Simulation summary

Compound, Space group, Case, Method, Remark, Highest-frequency Γ mode without LO–TO splitting [cm^-1], observed
BeCa2O3, Imm2, -, MACE-MPA-0 (machine-learned potential), doubtful; without LO-TO splitting, 566, -
TiAuZnAl, Pmmm, keeping the TiAuZnGa lattice, PET-OMAD-S (machine-learned potential), without LO-TO splitting, 346, -
LiIrTe2, P63/mmc, -, vdW-DF3-opt2, without LO-TO splitting, 240, -
Ti4P5, I4/m, -, DFT (PBEsol), without LO-TO splitting, 384, -
ordered Sr0.5Ca0.5O, R-3m, -, DFT (PBEsol), without LO-TO splitting, 447, -
W5Mo4, I4/mmm, under 2.5 GPa, r2SCAN meta-GGA, without LO-TO splitting, 261, -
Mg4RhPd2Au, R-3m, uniaxial strain ∥ [0001]: +2%, DFT (PBEsol), without LO-TO splitting, 299, -
ZnY2ScN, P4/mmm, -, DFT (PBEsol), without LO-TO splitting, 472, -
Ag3ZnAl6, P-3m1, -, SevenNet-l3i5 (machine-learned potential), without LO-TO splitting, 280, -
Ni9CdIn2, P-3m1, -, DFT (PBEsol), without LO-TO splitting, 265, -
BaAu2GaGe, I-4m2, (110) in-plane biaxial strain of -1.5%, DFT (PBEsol), without LO-TO splitting, 178, -
Ti6InSn, P-6m2, -, HISS, without LO-TO splitting, 296, -
La2Zn4AlGa3, C222, -, r2SCAN meta-GGA, without LO-TO splitting, 263, -
LaPtCu4, F-43m, -, HSE06 hybrid DFT, without LO-TO splitting, 250, -
K2Ag2SeTe, P-6m2, -, AM05, without LO-TO splitting, 179, -
cadmium metaniobate, C2/m, -, HSE06 hybrid DFT, without LO-TO splitting, 877, -
NiPtSn2, P-3m1, -, DFT (PBEsol), without LO-TO splitting, 242, -
Mg2GeSiP4, I-4, keeping the Mg2SnSiP4 lattice, DFT (PBEsol), without LO-TO splitting, 428, -
Mg4RhAg, P4/mmm, -, r2SCAN meta-GGA, without LO-TO splitting, 342, -
SbSO, I4/mmm, uniaxial strain ∥ [110]: +2%, DFT (PBEsol), without LO-TO splitting, 509, -
hexagonal gallium(III) sulfide, -, "+2% biaxial strain parallel to (11-20), zero out-of-plane strain", r2SCAN meta-GGA, without LO-TO splitting, 402, "unstrained Ga2S3 (Cc): highest zone-centre phonon = 407 cm⁻¹ (powder, Raman scattering)"
SnPtS2Te2, P2/m, -, optB88-vdW, without LO-TO splitting, 290, -
AgInTe2O8, C2/m, -, r2SCAN meta-GGA, without LO-TO splitting, 842, -
TiIrPtFe, Pmmm, -, DFT (PBEsol), without LO-TO splitting, 248, -
In2Ga2PAs3, P3m1, +3.6% uniaxial strain along [0001], PET-OMAD-S (machine-learned potential), without LO-TO splitting, 297, -
Li5Ni, P-62m, keeping the Li5Pd lattice, HSE06 hybrid DFT, without LO-TO splitting, 415, -
Lu3As2Bi, P-3m1, -, HSE06 hybrid DFT, without LO-TO splitting, 192, -
OsP4, C2221, on the lattice of FeP4, HSE06 hybrid DFT, without LO-TO splitting, 638, -
rock-salt indium monotelluride, -, "uniaxial strain ∥ [111]: -3%, transverse dimensions constant", HISS, without LO-TO splitting, 87, -
K2CdGeS4, I-4, -, DFT (PBEsol), without LO-TO splitting, 379, -
Cs2LiAlCl6, Fm-3m, -, PET-OMAD-S (machine-learned potential), without LO-TO splitting, 335, -
Cs2LaBiS4, P2/m, -, r2SCAN meta-GGA, without LO-TO splitting, 256, -